Calculations on Al₅CuMoW (P4/mmm) with DFT (PBEsol) yield a unit cell dimension a of 3.758 Å and a unit-cell edge length c of 8.187 Å.
With rVV10, we obtain for As substituting for Te (site 3 of 4) in WTi3Te8 (P-6m2) (1 in 32) a unit cell dimension a of 3.756 Å, a unit-cell edge length c of 27.74 Å, an average distance from the dopant site to its 3 nearest neighbors of 2.585 Å and a relative change in volume per atom of 1.017 %.
With DFT (PBEsol), we obtain for CSi₁₄Sn (P-42m) a unit cell dimension a of 5.368 Å and a unit-cell edge length c of 10.66 Å.
Calculations on CoCuGe₂Hf₂ (R3m) with DFT (PBEsol) yield a unit cell dimension a of 4.118 Å and a unit-cell edge length c of 20.17 Å.
Calculations on Cu (Fm-3m) with DFT (PBEsol) yield a unit cell dimension a of 3.562 Å, a ρ_calc of 9.337 g/cm^3, a mean nearest-neighbor separation of 2.519 Å and a shortest interatomic contact of 2.519 Å. When it is measured, a = 3.61 Å (fcc, 298 K) and the density is 8900 kg/m³ (300 K).
Calculations on Pd-site Au in PdS₂ (Pbca) (doped with 12.5% gold) with PBE+D3(BJ) yield a unit cell dimension a of 5.574 Å, a unit cell dimension b of 5.631 Å, a unit-cell edge length c of 6.988 Å, an average distance from the dopant site to its 4 nearest neighbors of 2.445 Å and a relative change in volume per atom of 0.602 %.
With DFT (PBEsol), we obtain for LuN₂Ti (P4/mmm) a unit cell dimension a of 3.165 Å and a unit-cell edge length c of 4.440 Å.
With DFT (PBE), we obtain for Ti3V2Ge3 (P63/mcm) a unit cell dimension a of 7.465 Å and a unit-cell edge length c of 5.056 Å.
Calculations on N substituting for O (site 2 of 4) in CdZnW2O8 (P2) (6.25% N) with DFT (PBE) yield a unit cell dimension a of 4.936 Å, a unit cell dimension b of 6.018 Å, a unit-cell edge length c of 5.057 Å, an average distance from the dopant site to its 4 nearest neighbors of 2.199 Å and a relative change in volume per atom of 1.343 %.
With DFT (PBEsol), we obtain for chi-Co₃W a unit cell dimension a of 5.046 Å and a unit-cell edge length c of 4.045 Å. Measurements on it find a = 5.13, c = 4.13 Å (Ni3Sn type (D0_19), X-ray diffraction).
With DFT (PBEsol), we obtain for In-site Zn (6-fold site) in AgIn₅S₈ (F-43m) (doped with 20% zinc) a unit cell dimension a of 10.67 Å, an average distance from the dopant site to its 6 nearest neighbors of 2.514 Å and a relative change in volume per atom of -3.870 %.
Calculations on S substituting for N in GaBNP (P-6m2) (1 in 9) with PBE+D3(BJ) yield a unit cell dimension a of 3.220 Å, a unit-cell edge length c of 6.531 Å, an average distance from the dopant site to its 3 nearest neighbors of 2.231 Å and a relative change in volume per atom of -1.503 %.
With DFT (PBEsol), we obtain for Sn substituting for Re (12-fold site) in Re3N (Amm2) (under +3% of biaxial strain in the (11-20) plane, 1 in 24) a unit cell dimension a of 7.321 Å, a unit cell dimension b of 2.762 Å, a unit-cell edge length c of 5.008 Å, an average distance from the dopant site to its 12 nearest neighbors of 2.862 Å and a relative change in volume per atom of 0.423 %.
Calculations on N-site C in NTi (on 1 of 16 sublattice sites) with DFT (PBE) yield a unit cell dimension a of 4.254 Å, an average distance from the dopant site to its 6 nearest neighbors of 2.109 Å and a relative change in volume per atom of 0.341 %.
With DFT (PBEsol), we obtain for KNdTe₂ (R-3m) a unit cell dimension a of 4.545 Å, a unit-cell edge length c of 24.25 Å, a ρ_calc of 5.035 g/cm^3, a mean nearest-neighbor separation of 3.230 Å and a shortest interatomic contact of 3.141 Å. When it is measured, a = 4.578, c = 24.439 Å (diffraction).
Calculations on anti-Ruddlesden–Popper Bi₂Ca₄O with DFT (PBEsol) yield a unit cell dimension a of 4.698 Å, a unit-cell edge length c of 16.37 Å, a ρ_calc of 5.464 g/cm^3, a mean nearest-neighbor separation of 2.686 Å and a mean separation ⟨d⟩ between oxygen and its 4 closest neighbors of 2.349 Å. When it is measured, a = 4.719 Å.
Calculations on Ge-site In in orthorhombic GeS (Pnma) (doped with 12.5% indium) with rev-vdW-DF2 yield a unit cell dimension a of 10.77 Å, a unit cell dimension b of 3.698 Å, a unit-cell edge length c of 4.242 Å, an average distance from the dopant site to its 3 nearest neighbors of 2.696 Å and a relative change in volume per atom of 0.980 %.
With rev-vdW-DF2, we obtain for Sn6C5Ge (P3m1) a unit cell dimension a of 3.647 Å and a unit-cell edge length c of 18.78 Å.
With DFT (PBEsol), we obtain for O-site N (next to 3 Rh) in IrO₄Rh (Pmn2₁) (doped with 6.25% nitrogen) a unit cell dimension a of 3.121 Å, a unit cell dimension b of 8.957 Å, a unit-cell edge length c of 4.486 Å, an average distance from the dopant site to its 3 nearest neighbors of 1.897 Å and a relative change in volume per atom of 0.161 %.
Calculations on Ba₂O₆SnZr (P4/mmm) with DFT (PBE) yield a unit cell dimension a of 4.224 Å, a unit-cell edge length c of 8.377 Å, a ρ_calc of 6.452 g/cm^3, a mean nearest-neighbor separation of 2.270 Å and a mean separation ⟨d⟩ between tin and its 6 closest neighbors of 2.100 Å.
With r2SCAN meta-GGA, we obtain for InN₃Sc₂ (Immm) a unit cell dimension a of 3.230 Å, a unit cell dimension b of 4.558 Å, a unit-cell edge length c of 9.621 Å, a ρ_calc of 5.786 g/cm^3, a mean nearest-neighbor separation of 2.238 Å and a shortest interatomic contact of 2.218 Å.
With DFT (PBE), we obtain for Sb-site Sn in Ga₃S₄Sb (I4/mmm) (on 1 of 4 sublattice sites) a unit cell dimension a of 5.469 Å, a unit-cell edge length c of 10.91 Å, an average distance from the dopant site to its 6 nearest neighbors of 2.768 Å and a relative change in volume per atom of -0.205 %.
With PBE+D3(BJ), we obtain for CuO₂Sn (P4mm) a unit cell dimension a of 3.858 Å, a unit-cell edge length c of 4.044 Å, a ρ_calc of 5.909 g/cm^3, a mean nearest-neighbor separation of 2.035 Å and an average interlayer distance d of 4.044 Å.
With DFT (PBEsol), we obtain for Mg-site Zn in Br₆Mg₂V (P-31m) (on 1 of 6 sublattice sites) a unit cell dimension a of 6.529 Å, a unit-cell edge length c of 5.918 Å, an average distance from the dopant site to its 6 nearest neighbors of 2.616 Å and a relative change in volume per atom of -0.762 %.